First-principles data

NaSnSb (P63mc), Si_Sb defect, 1 in 8 by r²SCAN (remark: doubtful) => substitution energy 1.00 eV
Tl2ZnGeSe4 (100) (I-42m), 11.9 Å film by HSE06@PBE => theoretical smallest direct gap 1.103 eV
BiSbSe2Te (Cm), P_Se defect (site 1 of 4), 1 in 12 by PET-OMat-S+D3(BJ) (machine-learned potential) => substitution energy 1.19 eV
MoSi2-type Zr2Pd by GGA-PBEsol => E_form -0.49 eV atom⁻¹
BaSrZrO4 (Cmcm) by SevenNet-0 (machine-learned potential) => mean atomic volume 16.8 Å³/atom
Mg5ZnO6 (C2/m), (100) surface, 19.0 Å film by RPBE => valence band maximum below the vacuum level 4.64 eV
double perovskite Ba2CaMoO6 (110), 8.8 Å film by PW91 => electron affinity 3.02 eV
W3MoS8 (P-6m2) by r²SCAN => theoretical largest energy gap near the Fermi level 0.883 eV, theoretical energy gap between occupied and unoccupied states 0.883 eV [expt.: Mo0.25W0.75S2 (alloy, P63/mmc): band gap = 2.27 eV (1 layer, 300 K, scanning tunnelling spectroscopy)]
mercury(II) telluride, (110)-oriented slab, about 14 Å thick, with Se for the outermost Te by HSE06@PBE => theoretical smallest direct gap 0.499 eV
BaPSe3 (010) (P21/c), 16.3 Å film by PBE+D3 (remark: doubtful: it includes the strain energy of another functional's geometry) => E_surf 0.54 J/m2
V2W2MoC3N2 (Cm) by LDA => average DOS within approximately ±0.4 eV of the Fermi level 0.206 states/eV per atom
Nb2WCN2 (Amm2), neutral Vac_N defect (next to 2 Nb and 4 W), 30-atom cell, from the pure elements by r²SCAN (remark: doubtful: it includes the strain energy of another functional's geometry) => E_form 3.90 eV
carbon dioxide (0001) (P3121), 4.6 Å film by PBE0@PBE => theoretical band gap 8.51 eV
InGaSe2 (R3m), 2D sheet, 2 layers by LDA (remark: doubtful) => electron affinity 4.76 eV
BiSbSeTe2 (Pm), 2D sheet, 2 layers by PBE+D3(BJ) => theoretical smallest direct gap 0.462 eV
tetragonal rutile tin(IV) oxide (001), 8.0 Å film by revPBE+D3(BJ) => E_surf 2.22 J/m2
Co, (0001) film, about 14 Å thick by GGA-PBE => net spin moment 1.60 μB/atom
YScGaN3 (P3m1), Cd_Ga defect, 1 in 4 by GGA-PBEsol => substitution energy 2.42 eV
InAlAsBi (R3m), (11-20) surface, 15.6 Å film by PET-OMAD-S (machine-learned potential) => E_surf 0.44 J/m2
Ba2F2ICl (P4mm) by SevenNet-l3i5 (machine-learned potential) (remark: doubtful: the cell and its end members may not have kept one structure) => ΔH_mix relative to BaFI (P4/nmm) and BaFCl (P4/nmm) 13.52 meV atom⁻¹
GaAl3Sb2As2 (Amm2), neutral Sb_i defect, 32-atom cell, from the pure elements by r²SCAN (remark: doubtful: it includes the strain energy of another functional's geometry) => E_form 3.76 eV
MgZnO2 (P-4m2), neutral Mg-on-Zn antisite, 64-atom cell by PBE0@PBE => theoretical largest energy gap near the Fermi level 4.493 eV, theoretical energy gap between occupied and unoccupied states 4.493 eV [expt.: MgZnO2 (alloy, P63mc): band gap = 4.5 eV (film)]
Fe3CuCo4Mn4Ni4 (I4mm) by GGA-PBE => average DOS within approximately ±0.4 eV of the Fermi level 0.762 states/eV per atom, spin polarization near the Fermi level -25.92 %, largest single-site spin moment (m_max) 3.303 μB, ΔH_mix relative to FeCoMnNi (P4mm) and CuCoMnNi (P4mm) -14.01 meV atom⁻¹
CuAg7O4 (R-3m), neutral Ag vacancy (site 2 of 3), 24-atom cell by GGA-PBE (remark: doubtful: the moment doesn't fit the electron count, so bands are partly filled on this k-mesh) => total magnetization of the cell 0.537 μB, largest single-site spin moment (m_max) 0.061 μB